Calculated properties

With DFT-HSE06, we obtain for rhombohedral Cd2Zn3S2Te3 [R3m] (+0.8% (0001) biaxial strain) a lowest optical phonon at the zone centre (negative if imaginary) of 26.85 cm⁻¹.

With DFT-PBEsol, we obtain for monoclinic RbAgSeTe2 [C2/c] a density of states within about 0.4 eV of the Fermi level of 0.287 states/eV per atom.

Calculations on tetragonal VMo [P4/nmm] (2/2 superlattice) with PET-OMAD-S (machine-learned potential) yield a shear modulus (Hill average) of 58.63 GPa, a Young's modulus (Hill average) of 161.1 GPa, a Poisson's ratio (Hill average) of 0.374, a longitudinal speed of sound in a polycrystal of 5.806 km/s, a transverse speed of sound in a polycrystal of 2.603 km/s and an elastic Debye temperature of 361.9 K.

Calculations on tetragonal ordered Ba0.5Sr0.5O [P4/mmm] with DSH yield a computed band gap of 5.10 eV.

With DFT-r2SCAN, we obtain for La2O2Se [P-3m1] (at 1 GPa) (remark: without LO-TO splitting) a highest zone-center phonon frequency of 394 cm⁻¹.

Calculations on rhombohedral YAlCO [R-3m] with HSE12 yield a computed smallest direct gap of 2.256 eV, a hole mass (harmonic mean over directions) of 0.393 m_e, a shear modulus (Hill average) of 117.3 GPa, a Young's modulus (Hill average) of 285.8 GPa, an elastic constant C11 of 327.2 GPa and an elastic constant C12 of 78.18 GPa.

With PET-MAD-S 1.6 (machine-learned potential), we obtain for cubic YMgLaAg [F-43m] a shear modulus (Hill average) of 18.39 GPa, a Young's modulus (Hill average) of 48.41 GPa, an elastic constant C11 of 56.16 GPa, an elastic constant C12 of 37.81 GPa, an elastic constant C44 of 29.20 GPa and a Poisson's ratio (Hill average) of 0.316.

Calculations on monoclinic MgCu2SnSe3Te [Cm] with DFT-PBEsol yield a formation energy of -0.42 eV per atom.

Calculations on tetragonal ordered Mg0.5Zn0.5O [P-4m2] with DFT-HSE06 yield a computed smallest direct gap of 3.684 eV. In experiments on Mg0.5Zn0.5O (alloy, P63mc), the band gap is 4.5 eV (film).

With DFT-HSE06, we obtain for In2AsN [P4/mmm] (at 2 GPa) a lowest optical phonon at the zone centre (negative if imaginary) of -194.6 cm⁻¹.

Calculations on cubic Nb3AlC [Pm-3m] with HSEsol yield a density of states within about 0.2 eV of the Fermi level of 0.925 states/eV per atom.

Calculations on CoPd5 [P-62m] (+2.25% biaxial strain in the (10-10) plane) with DFT-PBEsol yield a lowest optical phonon at the zone centre (negative if imaginary) of 92.04 cm⁻¹.

Calculations on orthorhombic Fe6CoNi3 [Amm2] with SOGGA yield a net magnetic moment of 1.75 μB per atom.

Calculations on orthorhombic chromium monoboride (+2.4% shear, axes [100] and [010]) with SevenNet-l3i5 (machine-learned potential) (remark: without LO-TO splitting) yield a highest zone-center phonon frequency of 793 cm⁻¹.

Calculations on ε-Au3In (+1.5% biaxial strain parallel to (001), zero out-of-plane strain) with MACE-MPA-0 (machine-learned potential) yield an energy relative to the unstrained cell of 5.332 meV/atom and a mean in-plane stress, positive in tension of 2.842 GPa.

Calculations on Rb2KTlI4 [P2/m] with PET-MAD-S 1.6 (machine-learned potential) yield a volume of 47.3 Å³ per atom.

With r2SCAN+SOC, we obtain for orthorhombic Y2IrSi [Amm2] a formation energy of -0.94 eV per atom.

Calculations on RbKAuBi [P21/m] with DFT-HSE06 yield a mean electron effective mass of 0.26 electron masses.

With DFT-r2SCAN, we obtain for orthorhombic PtAu2Hg [Cmm2] a lattice constant a of 4.188 Å, a lattice constant b of 4.211 Å, a lattice constant c of 8.021 Å, a density of 18.54 g/cm³, a mean distance to the nearest neighbour of 2.855 Å and a mean distance from Hg to its 12 nearest neighbours of 2.951 Å.

With DFT-PBEsol, we obtain for CdZn4S5 [R3m] a volume of 20.2 Å³ per atom.

Calculations on monoclinic YCuS2 [P2/m] with PET-OMAD-S (machine-learned potential) (remark: without LO-TO splitting) yield a highest zone-center phonon frequency of 331 cm⁻¹.

With BEEF-vdW, we obtain for B20 NiSi [P213] a computed band gap of 0.00 eV. As measured, NiSi (Pnma) has a band gap of 0 eV (metallic, no gap).

Calculations on orthorhombic ordered SrSe0.25S0.75 [Cmmm] with DFT-r2SCAN yield a volume of 28.4 Å³ per atom.

Calculations on monoclinic CuAs3O8 [C2/m] with DFT-r2SCAN (remark: doubtful: the gap is so narrow that the bands may be crossed or inverted) yield a computed smallest direct gap of 0.238 eV.